First-principles data

r2SCAN+U with independent particles and HSE06's gap, at 589 nm predicts that NiTa2O6 (space group P42/mnm) (after r2SCAN+U structural relaxation) has a refractive index n of 2.25 and a n_max − n_min of 0.0876.

B3LYP predicts that TbMnO3 (space group Pnma) (remark: of the electrons alone, at long wavelengths) has a refractive index n of 2.21 and a n_max − n_min of 0.0943.

Measurements on KZnF3 (Pm-3m) find a refractive index of 1.53 (at 589 nm). r2SCAN with independent particles and HSE06's gap, at 589 nm predicts that perovskite KZnF3 (at the r2SCAN geometry) has a refractive index n of 1.49 and a n_max − n_min of 0.000.

RPBE gives CaV2O6 (space group C2/m) (remark: it relaxed far from the starting structure; of the electrons alone, at long wavelengths) a refractive index n of 1.91 and a n_max − n_min of 0.328.

As measured, Ca2Mg5Si8O22(OH)2 (C2/m) has a refractive index of 1.616 (tremolite, single crystal, at 589 nm, single listed index) and a size of the birefringence of 0.027 (tremolite). HSE gives Ca2Mg5Si8O22(OH)2 (space group C2/m) (remark: of the electrons alone, at long wavelengths) a refractive index n of 1.60 and a n_max − n_min of 0.0296.

Measurements on SbSI (phase not stated) find a refractive index of 3.2 (single crystal, middle principal value, typical value). r2SCAN+rVV10 with independent particles and G0W0's gap, at 589 nm predicts that paraelectric SbSI (space group Pnma) (on the r2SCAN+rVV10 structure) has a refractive index n of 3.47 and a n_max − n_min of 0.889.

HSE gives ilmenite NiTiO3 (space group R-3) (remark: of the electrons alone, at long wavelengths) a refractive index n of 2.25 and a n_max − n_min of 0.147.

As measured, Ba0.6Sr0.4TiO3 (alloy, Pm-3m) has a refractive index of 2.25 (film, at 800 nm, Mn-doped). r²SCAN predicts that Ba3Sr2Ti5O15 (space group C2/m) (r2SCAN+rVV10 optimized structure) (remark: of the electrons alone, at long wavelengths) has a refractive index n of 2.42 and a n_max − n_min of 0.00259.

r2SCAN+D3 gives 1:2 ordered perovskite Ba3MgNb2O9 (remark: of the electrons alone, at long wavelengths) a refractive index n of 2.12 and a n_max − n_min of 0.0323.

Experiment gives CaWO4 (I41/a) a refractive index of 1.918 (scheelite, at 589 nm) and a size of the birefringence of 0.017 (scheelite, at 589 nm). r²SCAN gives CaWO4 (space group I41/a) (using r2SCAN+D4 cell and atomic positions) (remark: of the electrons alone, at long wavelengths) a refractive index n of 1.90 and a n_max − n_min of 0.0109.

BLYP predicts that Ca4PrO(BO3)3 (space group Cm) (remark: of the electrons alone, at long wavelengths) has a refractive index n of 1.77 and a n_max − n_min of 0.0399.

In the lab, CuGaS2 (I-42d) shows a refractive index of 2.67 (chalcopyrite) and a size of the birefringence of 0.0057 (ne < no). PBE+D3 predicts that chalcopyrite CuGaS2 (space group I-42d) (remark: of the electrons alone, at long wavelengths) has a refractive index n of 2.93 and a n_max − n_min of 0.000356.

In the lab, Be3Al2Si6O18 (P6/mcc) shows a refractive index of 1.58 (beryl, single crystal, at 589 nm) and a size of the birefringence of 0.006 (beryl, at 589 nm, uniaxial negative). BLYP gives Be3Al2Si6O18 (space group P6/mcc) (remark: of the electrons alone, at long wavelengths) a refractive index n of 1.58 and a n_max − n_min of 0.00478.

In experiments on CuCl (F-43m), the refractive index is 1.9245 (cubic, at 10000 nm, 298 K). r2SCAN+D3 gives zinc blende CuCl (space group F-43m) (remark: of the electrons alone, at long wavelengths) a refractive index n of 2.13 and a n_max − n_min of 0.000.

Experiment gives Ca2MgSi2O7 (P-421m) a refractive index of 1.65 (akermanite, at 589 nm, single value) and a size of the birefringence of 0.006 (åkermanite). HSE gives melilite-type Ca2MgSi2O7 (remark: of the electrons alone, at long wavelengths) a refractive index n of 1.63 and a n_max − n_min of 0.00885.

When NaClO3 (P213) is measured, the refractive index is 1.513 (at 656.3 nm, 298 K). BLYP gives NaClO3 (space group P213) (remark: of the electrons alone, at long wavelengths) a refractive index n of 1.52 and a n_max − n_min of 0.000.

In the lab, LiGaO2 (Pna21) shows a refractive index of 1.7852 (single crystal, at 470 nm, greatest principal value). r²SCAN predicts that LiGaO2 (space group Pna21) (remark: of the electrons alone, at long wavelengths) has a refractive index n of 1.76 and a n_max − n_min of 0.0315.

Experiment gives Mg2Sn (Fm-3m) a refractive index of 3.94. r²SCAN predicts that cubic Mg2Sn (remark: of the electrons alone, at long wavelengths) has a refractive index n of 3.83.

In experiments on In2O3 (Ia-3), the refractive index is 2.05 (298 K, at photon energy near the band gap). r2SCAN with independent particles and HSE06's gap, at 589 nm gives bixbyite In2O3 (space group Ia-3) (at the r2SCAN geometry) a refractive index n of 2.05 and a n_max − n_min of 0.000.

revPBE+D3 gives BaY2ZnO5 (space group Pnma) (remark: of the electrons alone, at long wavelengths) a refractive index n of 2.13 and a n_max − n_min of 0.0255.

In experiments on CaNb2O6 (Pbcn), the refractive index is 2.07 (fersmite, at 589 nm, least principal value, natural mineral, about 6 wt% rare-earth oxides and 2 wt% TiO2). DFT-LDA predicts that CaNb2O6 (space group Pbcn) (remark: of the electrons alone, at long wavelengths) has a refractive index n of 2.20 and a n_max − n_min of 0.123.

In the lab, Y3Fe5O12 (Ia-3d) shows a refractive index of 2.168 (single crystal, at 3000 nm, minimum deviation). GGA-PBE gives yttrium iron garnet (Y3Fe5O12) (remark: of the electrons alone, at long wavelengths) a refractive index n of 3.06 and a n_max − n_min of 0.000.

In the lab, AgGaS2 (I-42d) shows a refractive index of 2.4 (chalcopyrite) and a size of the birefringence of 0.054 (at 10600 nm). HSE predicts that chalcopyrite AgGaS2 (space group I-42d) (at the r2SCAN geometry) (remark: on the structure from r²SCAN, of the electrons alone, at long wavelengths) has a refractive index n of 2.39 and a n_max − n_min of 0.0551.

BLYP gives orthorhombic perovskite TbFeO3 (remark: of the electrons alone, at long wavelengths) a refractive index n of 3.42 and a n_max − n_min of 0.195.

In experiments on ZnAl2O4 (Fd-3m), the refractive index is 1.8 (gahnite, at 589 nm, approximate value). BLYP predicts that ZnAl2O4 spinel (space group Fd-3m) (remark: of the electrons alone, at long wavelengths) has a refractive index n of 1.85 and a n_max − n_min of 0.000.

r2SCAN0 gives ZrTe3O8 (space group Ia-3) (remark: of the electrons alone, at long wavelengths) a refractive index n of 1.96 and a n_max − n_min of 0.000.

In the lab, ZnSiP2 (I-42d) shows a refractive index of 3.06 (at 900 nm, in the basal plane, 300 K) and a size of the birefringence of 0.007 (at 2066 nm, 300 K). r2SCAN with independent particles and G0W0's gap, at long wavelengths gives chalcopyrite ZnSiP2 (space group I-42d) (on the r2SCAN structure) a refractive index n of 2.97 and a n_max − n_min of 0.00999.

Measurements on CaCO3 (R-3c) find a refractive index of 1.63 (powder, filler pigment) and a size of the birefringence of 0.172 (chalk pigment). HSE06+D3 predicts that calcite CaCO3 (space group R-3c) (remark: of the electrons alone, at long wavelengths) has a refractive index n of 1.60 and a n_max − n_min of 0.163.

Experimentally, SrSO4 (Pnma) has a refractive index of 1.622 (celestine) and a size of the birefringence of 0.009 (celestine, at 589 nm, gamma minus alpha). DFT-LDA gives celestite (SrSO4) (remark: of the electrons alone, at long wavelengths) a refractive index n of 1.71 and a n_max − n_min of 0.0146.

HSEsol predicts that SrGa2S4 (space group Fddd) (remark: of the electrons alone, at long wavelengths) has a refractive index n of 2.20 and a n_max − n_min of 0.209.

HSEsol predicts that Ba3NiTa2O9 (space group P-3m1) (remark: of the electrons alone, at long wavelengths) has a refractive index n of 2.10 and a n_max − n_min of 0.0123.

As measured, BN (F-43m) has a refractive index of 2.1 (300 K, infrared). As measured, BN (hexagonal layered (hBN), P63/mmc) has a size of the birefringence of 0.9 (single crystal, at 250 nm, optically negative, imaging spectroscopic ellipsometry). HSEsol gives BN (space group F-43m) (remark: of the electrons alone, at long wavelengths) a refractive index n of 2.10 and a n_max − n_min of 0.000.